Simulation summary

crystal & symmetry & case & lab value & functional & remark & result \\
\hline
CaMnBi2 & P4/nmm, #129 & - & ordered moment 3.73 μB (for Mn, 10 K, neutron powder diffraction) & DFT-PBE & - & density of electronic states g(E) within roughly 0.2 eV on either side of the Fermi level 0.320 states/eV per atom; highest spin moment of any atom 3.695 μ_B \\
Ga3AlP2As2 & P-4m2, #115 & - & - & DFT (r2SCAN) & doubtful: it includes the strain energy of another functional's geometry & enthalpy of formation -0.54 eV per atom \\
HfSnZr2O6Te2 & Fmm2, #42 & - & - & SevenNet-0 (machine-learned potential) & - & atomic volume 20.5 Å³ per atom \\
SnCdSe2 & - & 2D sheet, uniaxial strain of +3% parallel to the shortest primitive vector, no Poisson relaxation & - & DFT-PBEsol & doubtful & ionization potential (IP) 5.45 eV \\
LaNi2P2 & I4/mmm & -1% uniaxial strain along [110] & unstrained LaNi2P2 (I4/mmm): a = 4.01, c = 9.604 Å (295 K, X-ray diffraction) & DFT-PBE & - & lattice constant a 3.994 Å; c-axis lattice parameter 9.693 Å; ρ_calc 6.834 g/cm³; nearest-neighbor distance averaged over all atoms 2.462 Å; shortest La–neighbor distance in the first coordination shell 3.080 Å; longest La–neighbour distance in the first coordination sphere 3.140 Å \\
PdHfO3 & R-3, #148 & +3% uniaxial strain parallel to [0001] & - & PET-OMAD-S (machine-learned potential) & - & ΔE vs. the undeformed cell 3.159 meV per atom; uniaxial stress σ (positive in tension) 2.798 GPa \\
SnBiSbSe4 & R3m, #160 & - & - & DFT (LDA) & - & Hill-averaged shear modulus GH 30.85 GPa; Young's modulus E in the Hill approximation 76.66 GPa; elastic modulus C11 101.0 GPa; elastic modulus C12 28.03 GPa; elastic modulus C13 33.22 GPa; elastic modulus C33 63.89 GPa \\
tetragonal PbTiO3 & - & - & volume 12.66 Å³/atom (90 K, diffraction) & SevenNet-l3i5 (machine-learned potential) & doubtful: it relaxed to a cell whose proportions differ from the given one's by over 8% & atomic volume 14.1 Å³ per atom \\